When a neutral nitrogen vacancy defect (site 3 of 6) in Al₃Ga₂N₆Sc [Cm] (36-atom cell) is calculated with LDA (remark: doubtful: the moment doesn't fit the electron count, so bands are partly filled on this k-mesh), the net μ_spin per cell is 0.571 μB and the maximum local spin moment is 0.104 μB.

We ran PET-OMat-S (machine-learned potential) on zinc-blende cadmium telluride and found that its volume is 36.4 Å³ per atom. In the lab, CdTe (F-43m) shows a volume of 34.01 Å³/atom (diffraction).

When a two-dimensional crystal of indium monosulfide [P6₃/mmc] (1 layer) is calculated with PBE+D3(BJ), the E_vac − E_CBM is 4.50 eV.

We ran PBEsol on a neutral tantalum vacancy defect in CTaW [P3m1] (27-atom cell, from the pure elements) and found that its ΔEf is 4.57 eV.

We ran PBEsol on a (001) film of SnO2 (about 8 Å thick) and found that its E_vac − E_CBM is 6.56 eV.

We ran PBEsol on AsGa₅Sb₄(100) surface [I-4] (4.8 Å film) and found that its workfunction is 4.32 eV.

We ran PET-OMat-S (machine-learned potential) on a neutral phosphorus-on-aluminum antisite (next to 4 P) in Al₃AsB₃P₅ [Pmm2] (24-atom cell, from the pure elements) and found that its ΔEf is 2.39 eV.

When cubic germanium monotelluride is calculated with PBEsol (remark: doubtful: the cell's symmetry or starting geometry may have kept it from a lower structure), the avg. NN distance rNN is 2.946 angstrom and the smallest interatomic separation is 2.946 angstrom.

When beta-ditantalum nitride(10-10) surface (9.1 Å film) is calculated with PBEsol, the avg. NN distance rNN is 2.091 angstrom, the vertical distance between the film's topmost and bottommost nuclei is 7.596 angstrom and the smallest interatomic separation is 1.998 angstrom.

We ran HSE06@PBE on zinc-blende indium(III) phosphide(110) surface (12.6 Å film) and found that its theoretical direct band gap is 1.617 eV. Experimentally, bulk InP (F-43m) has a band gap of 1.34 eV (298 K).

When magnesium metasilicate(100) surface [C2/m] (18.9 Å film) is calculated with rigid-ion Morse (force field), the surface energy γ is 0.89 J/m2.

We ran AM05 on Cd₃Se₂Te₂Zn [Amm2] and found that its heat of formation is -0.39 eV per atom.

We ran r2SCAN on a neutral hafnium vacancy defect in C14 Al₂Hf [P6₃/mmc] (36-atom cell) (remark: doubtful: the average over energy may be far from the value at the Fermi level itself, and can even change the other way) and found that its N(E) within ~0.4 eV of EF is 0.320 states/eV per atom.

We ran MACE-MPA-0 (machine-learned potential) on Ge₂RbRu₂ [Fddd] and found that its bulk modulus B is 79 GPa.

We ran GFN1-xTB (tight binding) on As₂B₅N₃ [R3m] and found that its C33 is 606.1 GPa and its C44 is 151.6 GPa.

When the (10-10) surface of TiTaAlC [P-3m1] (5.3 Å film) is calculated with PBE, the avg. NN distance rNN is 2.268 angstrom, the vertical distance between the film's topmost and bottommost nuclei is 6.031 angstrom and the smallest interatomic separation is 2.064 angstrom.

We ran MACE-MPA-0+D3(BJ) (machine-learned potential) on a neutral Se-on-Sn antisite in HfSnSSe3 [P3m1] (24-atom cell, from the pure elements) and found that its ΔEf is 1.91 eV.

When P substituting for O in rutile GeO2 [P42/mnm] (6.25% P) is calculated with r2SCAN, the length of lattice vector a is 4.544 angstrom, the c-axis length is 2.929 angstrom, the mean distance between the dopant and its 3 nearest neighbours is 2.173 angstrom and the relative change in mean atomic volume is 7.786 %.

When a film with its surfaces parallel to the (111) planes of Bi₃Sr (about 12 Å thick, with Tl for the outermost Bi) is calculated with PW91 (remark: doubtful), the N(E) within ~0.2 eV of EF is 0.363 states/eV per atom.

When the (11-20) surface of AlCu [R-3m] (4.2 Å film) is calculated with LDA (remark: doubtful: it includes the strain energy of another functional's geometry), the surface energy γ is 1.55 J/m2.

When dizirconium silicide [I4/mcm] is calculated with PBEsol, the length of lattice vector a is 6.554 angstrom, the c-axis length is 5.261 angstrom, the density ρ is 6.187 g/cc, the avg. NN distance rNN is 2.743 angstrom and the smallest interatomic separation is 2.631 angstrom. Experiment gives it a = 6.609, c = 5.298 Å (C16) and a density of 5.96 g/cm³ (C16 tetragonal).

When PdSi₂Ti [P2₁/m] is calculated with BLYP (remark: doubtful: it includes the strain energy of another functional's geometry), the heat of formation is -0.25 eV per atom.

When AlAsBiIn [Pmm2] is calculated with PBEsol, the length of lattice vector a is 4.342 angstrom, the b-axis length is 4.413 angstrom and the c-axis length is 6.223 angstrom.

We ran HSE06@PBE on the (100) surface of theta-Al2O3 [C2/m] (22.7 Å film) and found that its E_vac − E_CBM is 1.80 eV. Experiment gives Al2O3 (amorphous) an electron affinity of 3 eV.